Computed values

When MnPd7 (Fm-3m) is calculated with r²SCAN (remark: not the ground state; without LO-TO splitting), the top zone-centre optical mode is 230 cm^-1.

We ran r²SCAN on As2P2SiSnZn2 (P1) and found that its volume is 22.0 Å³/atom.

We ran PBEsol on In4B3Sb3As4 (R3m) and found that its density ρ is 6.062 g/cm^3, its mean nearest-neighbour (NN) spacing is 2.366 Å, its a-axis length is 3.669 Å, its unit cell dimension c is 81.54 Å and its average of the 4 shortest interatomic distances from the B site is 2.196 Å.

We ran Stillinger-Weber (force field) on Hg4S2SeTe (I-4) and found that its lowest optical-branch frequency at the BZ center (negative for an imaginary mode) is 61.99 cm^-1.

When Cu2NiTi (P4/nmm) is calculated with LDA, the formation energy per atom is -0.20 eV/atom.

We ran PET-OMAD-S (machine-learned potential) on A15 Nb3Si (Pm-3n) (+1% biaxial strain in the (001) plane) and found that its volume is 16.4 Å³/atom. Experiment gives unstrained Nb3Si (Pm-3m) a volume of 18.79 Å³/atom (diffraction).

We ran PET-MAD-S 1.6 (machine-learned potential) on CuGeP2 (I-42d) and found that its formation energy per atom is -0.07 eV/atom.

When Bi3Mg4Rb (P4/mmm) is calculated with r²SCAN, the hole effective mass mh* harmonically averaged over directions is 0.467 m_e.

When S3SeSnTi (Pm) is calculated with HSE06+D3(BJ), the formation energy per atom is -0.96 eV/atom.

When AgAuPtY (I-4m2) is calculated with PET-OMat-S (machine-learned potential) (remark: without LO-TO splitting), the top zone-centre optical mode is 181 cm^-1.

We ran PET-OMAD-S (machine-learned potential) on CaAu2In (Fm-3m) and found that its formation energy per atom is -0.58 eV/atom.

When CuPd2Zn (Fm-3m) ((110) biaxial strain, ε = +0.8%) is calculated with CHGNet 0.3.0 (machine-learned potential), the lowest optical-branch frequency at the BZ center (negative for an imaginary mode) is 103.4 cm^-1.

We ran r2SCAN+D3(BJ) on Br3ClLu2S4Sc2 (Fmm2) and found that its formation energy per atom is -2.34 eV/atom.

We ran PBEsol on BiLu2NbO8 (C2) and found that its volume is 12.1 Å³/atom.

We ran PBEsol on AgGaTe4Zn2 (I-42m) and found that its bulk modulus B is 50 GPa.

When CdAu2Al (P4/mmm) is calculated with PBEsol, the formation energy per atom is -0.22 eV/atom.

We ran OFR2 on AuCuPd2 (P4/mmm) (remark: doubtful: it includes the strain energy of another functional's geometry) and found that its formation energy per atom is -0.09 eV/atom.

When CuInPd (C2/m) is calculated with PBEsol, the polycrystalline longitudinal elastic wave velocity vl is 4.242 km/s, the vt (polycrystal) is 1.836 km/s and the θD from the mean sound velocity is 248.1 K.

We ran HLE17 on BaCuLaO4 (I4mm) ((001) biaxial strain, ε = +2%) and found that its mean density of states in a window of roughly ±0.2 eV centred on EF is 0.272 states/eV per atom.

When AlAu5Li (P4/mmm) is calculated with PBEsol, the bulk modulus B is 124 GPa.

We ran r²SCAN on BCo2GeLu (I4mm) (using the LaCo2BGe cell parameters) and found that its e-ph resistivity at 300 K (I ∥ ab) is 49.66 micro-ohm cm, its e-ph resistivity at 300 K (I ∥ c) is 27.08 micro-ohm cm, its e-ph coupling constant is 0.430 and its electronic mean free path ℓ at 300 K is 4.050 nm.

We ran rev-vdW-DF2 on SeTi2 (P6_3/mmc) ((0001) biaxial strain, ε = -3.6%) and found that its lowest optical-branch frequency at the BZ center (negative for an imaginary mode) is 95.52 cm^-1.

When Mn3Sn (Pm-3m) is calculated with PBEsol (remark: not the ground state), the volume is 13.4 Å³/atom. Experimentally, Mn3Sn (P63/mmc) has a volume of 15.77 Å³/atom (diffraction).

We ran HSE06 on SrSn3Se4 (Cmmm) and found that its computed direct band gap is 0.204 eV.